Calculated properties

PET-OMAD-S+D3(BJ) (machine-learned potential) run on KGaGeS4 [I-4] finished: mean atomic volume = 23.8 A^3/atom
LDA run on Mo3HfS7Te [P3m1] finished: theoretical energy band gap = 0.00 eV
r2SCAN run on BeCdHgS3 [Cm] finished: hole conductivity effective mass (directional harmonic mean) = 0.408 m0
HSE06 run on Lu4CS3 [I4/mmm] finished: mean atomic volume = 18.6 A^3/atom
PBEsol run on Sr2PtPd3 [R-3m] finished: lowest zone-center optical phonon frequency (negative if imaginary) = 83.05 cm^-1, ab-plane electron-phonon resistivity at 300 K = 26.63 uOhm cm, 300 K lattice-scattering resistivity along c = 16.35 uOhm cm, e-ph coupling constant = 0.252, electron mean free path (EMFP) at 300 K = 8.803 nm
r2SCANh run on Rb2NaTiOF5 [I4mm] finished: theoretical energy band gap = 5.57 eV
r2SCAN run on Ni2In-type CaH2 [P63/mmc], initial structure: P63/mmc finished: total-energy difference E − E_Pnma = 60.92 meV/atom
r2SCAN+rVV10 run on tetragonal Fe2B [I4/mcm] finished: total magnetic moment per atom = 1.54 μB/atom; vs experiment: saturation moment per atom 1.27 μB (0 K, absolute saturation)
r2SCAN run on rock-salt NaH finished: mean atomic volume = 13.8 A^3/atom; vs experiment: volume 14.53 Å³/atom (diffraction)
SevenNet-l3i5 (machine-learned potential) run on ZrGa2Al [I-4m2] finished: formation enthalpy = -0.52 eV per atom
SCAN run on Zr2Se [P63/mmc] finished: density of states within about 0.2 eV of the Fermi energy = 0.516 states/eV per atom
LDA run on CaCN2 [R-3m] (remark: doubtful: it includes the strain energy of another functional's geometry) finished: formation enthalpy = -1.21 eV per atom; vs experiment: formation enthalpy -85 kcal/mol (298 K)
LDA+U run on NbVO5 [P4/nmm], at p = 6 GPa finished: theoretical energy band gap = 1.83 eV
r2SCAN run on TiMo2 [Fd-3m] finished: theoretical energy band gap = 0.00 eV
PBEsol run on Au5SiP [P4/mmm] finished: formation enthalpy = 0.15 eV per atom
r2SCAN run on InAl5P4Bi2 [P3m1] (remark: without LO-TO splitting) finished: ω_max(Γ) = 440 cm^-1